First-principles data

When Cd2HgZn3S6 (P3m1, no. 156) is calculated with Stillinger-Weber (force field) (remark: without LO-TO splitting), the maximum zone-center phonon frequency (no LO-TO splitting) is 451 cm^-1.
We ran GGA-PBE on Li2TaVO6 (R-3) (remark: doubtful: it includes the strain energy of another functional's geometry) and found that its formation energy is -2.5 eV per atom.
When In4SeS3 (P3m1, no. 156) is calculated with PET-OMat-S+D3(BJ) (machine-learned potential), the cell volume per atom is 27 Å3/atom.
As measured, Pd (Fm-3m) has a volume of 14.71 Å³/atom (diffraction). We ran GGA-PBEsol on face-centered cubic Pd and found that its cell volume per atom is 15 Å3/atom.
When HfTa (Cmmm) (+3% shear strain between [001] and [010]) is calculated with LAK, the theoretical E_g is 0.0 eV.
When NbWAs2P2 (Cm, no. 8) ([001] axis strained uniaxially by -3%) is calculated with r²SCAN, the cell volume per atom is 16 Å3/atom.
Experimentally, unstrained SnO (P4/nmm) has a volume of 17.48 Å³/atom (diffraction). We ran PBE+D3(BJ) on alpha-SnO (under biaxial strain of -1% in the (001) plane) and found that its cell volume per atom is 17 Å3/atom.
In experiments on ZrC (cubic, Fm-3m), the density is 6.56 g/cm³ (theoretical). We ran GGA-PBE on ZrC (R3m, no. 160) and found that its mass density is 5.246 g/cc, its average nearest-neighbor distance ⟨d_NN⟩ is 2.189 Å, its lattice parameter along the a axis is 3.672 Å, its c lattice constant is 41.97 Å and its average of the 4 shortest interatomic distances from the Zr site is 2.202 Å.
We ran GGA-PBEsol on ZrTi9Ge6 (Amm2, no. 38) (under biaxial strain of -1.6% in the (010) plane) and found that its theoretical E_g is 0.0 eV.
When Sr2Br3I (P-6m2, no. 187) (under biaxial strain of +0.75% in the (10-10) plane) is calculated with DFT-LDA, the cell volume per atom is 46 Å3/atom.
When tetragonal SiS2 is calculated with r²SCAN, the theoretical minimum vertical band gap is 3.700 eV.
When Ti3GeO8 (P2, no. 3) (with the lattice vectors of Sn3GeO8) is calculated with GGA-PBEsol, the average nearest-neighbor distance ⟨d_NN⟩ is 1.920 Å and the average of the 6 shortest interatomic distances from the Ti site is 2.044 Å.
When HNiS2 (Cmcm, no. 63) is calculated with DFT-LDA, the mean density of states in a window of roughly ±0.2 eV centred on E_F is 0.314 states/eV per atom.
When WMoFeB2 (Cmmm, no. 65) is calculated with GGA-PBEsol, the theoretical E_g is 0.0 eV.
We ran DFT-LDA on Sc2Ge2S5 (P-3m1, no. 164) and found that its CBM effective mass is 0.36 mₑ.
When SnSeTe (P-3m1, no. 164) is calculated with r2SCAN+rVV10, the formation energy is -0.1 eV per atom.
When SnGe3O8 (P2, no. 3) ([001] axis strained uniaxially by +1%) is calculated with optB88-vdW, the E_strained − E_unstrained is 0.878 meV/atom and the uniaxial normal stress (compression negative) is 2.702 GPa.
When Ga3PAsSb (P3m1) is calculated with r2SCAN0, the theoretical minimum vertical band gap is 1.303 eV.
We ran GGA-PBE on ScGaN2 (P3m1) and found that its cell volume per atom is 13 Å3/atom.
When MoVN2 (P4/mmm, no. 123) is calculated with GGA-PBEsol, the formation energy is -0.7 eV per atom.
We ran MACE-MPA-0+D3(BJ) (machine-learned potential) on Zn3HgSe4 (Pm, no. 6) and found that its cell volume per atom is 24 Å3/atom.
When CrHfN2 (P4/mmm) is calculated with GGA-PBEsol, the net magnetic moment μ is 0.7 μB per atom.
When NaMn2O3 (R-3m, no. 166) is calculated with PBE+U, the net magnetic moment μ is 1.3 μB per atom.
When Co2NiAg2CuAl6 (Pmm2) is calculated with GGA-PBEsol, the mass density is 6.505 g/cc, the average nearest-neighbor distance ⟨d_NN⟩ is 2.492 Å, the lattice parameter along the a axis is 2.944 Å, the length of lattice vector b is 4.220 Å, the c lattice constant is 12.69 Å and the average of the 14 shortest interatomic distances from the Ag site is 2.778 Å.